We ran HSEsol on Ag5 Cs1 Te3 (P4₂/mnm) and found that its enthalpy of formation is -0.39 eV/atom. In the lab, LaCuOTe (P4/nmm) shows a band gap of 2.3 eV (ZrCuSiAs type, direct). We ran HSE06 on LaCuOTe (lanthanum copper oxytelluride) (P4/nmm) (structure relaxed at the r²SCAN level) and found that its calculated VBM–CBM gap is 2.21 eV. When spinel iron(II) orthogermanate is calculated with revPBE+D3 (remark: D3 may have made this false), the net spin moment is 1.14 Bohr magnetons per atom. Experiment gives Cu2MgSiS4 (Pmn21) a band gap of 3.2 eV (powder, UV/Vis/NIR diffuse reflectance). We ran r2SCAN with independent particles and HSE06's gap, where absorption reaches 1 per μm on wurtzite-stannite Cu₂MgSiS₄ (structure relaxed at the r²SCAN level) and found that its calculated optical band gap is 3.32 eV. In the lab, Rh (Fm-3m) shows a shear modulus of 147 GPa (fcc, 298 K, annealed), a Young's modulus of 372 GPa (298 K), a Poisson's ratio of 0.26 (polycrystal, 295 K), a C11 of 413 GPa (fcc, 300 K) and a C12 of 193.5 GPa (single crystal, 300 K). When Rh (elemental rhodium) (Fm3̄m) is calculated with HSE06+D3, the isotropic modulus of rigidity is 197 GPa, the isotropic modulus of elasticity E is 492 GPa, the isotropic transverse contraction ratio is 0.251, the elastic modulus C11 is 527 GPa, the elastic modulus C12 is 230 GPa and the elastic modulus C13 is 230 GPa. Experimentally, AgF (Fm-3m) has a zone-centre LO phonon of 9.6 THz (NaCl structure). When rock-salt argentous fluoride (Fm3̄m) is calculated with optB88-vdW (remark: the same as without the splitting, since it is a metal in optB88-vdW), the highest phonon frequency as q → 0 including the nonanalytic term is 182 1/cm. Measurements on CrAs (Pnma) find an ordered moment of 1.7 μB (for Cr, by neutron diffraction). When CrAs (Pnma) is calculated with r2SCAN+D4, the local spin moment on Cr is 2.79 μB and the local spin moment on As is 0.00 μB. When Mo1 O7 Te1 Zn2 (P2₁) is calculated with PBE, the lattice parameter a is 5.211 Å, the unit cell dimension b is 8.762 Å, the unit-cell parameter c is 7.396 Å and the interaxial angle β is 100.96 degrees. When hafnium tin carbide MAX phase is calculated with PBE0, the elastic modulus C33 is 260 GPa, the elastic modulus C44 is 105 GPa and the elastic modulus C66 is 86.6 GPa. When SiC (F-43m) is measured, the zone-centre TO phonon is 796 cm⁻¹ (3C, bulk value). When 3C-SiC (F-43m) is calculated with r2SCAN+D4, the νTO(Γ) is 805 1/cm. Experimentally, KAl3(SO4)2(OH)6 (R-3m) has a = 6.96, c = 17.35 Å (alunite). We ran optB86b-vdW on alunite (KAl₃(SO₄)₂(OH)₆) and found that its lattice parameter a is 7.020 Å and its unit-cell parameter c is 17.118 Å. Experiment gives Ag2 K1 S3 Sb1 (P-1) a volume of 24.70 Å³/atom (293 K, diffraction). When Ag2 K1 S3 Sb1 (P1̄) is calculated with r2SCAN+D4, the V/N is 24.5 Å³ per atom.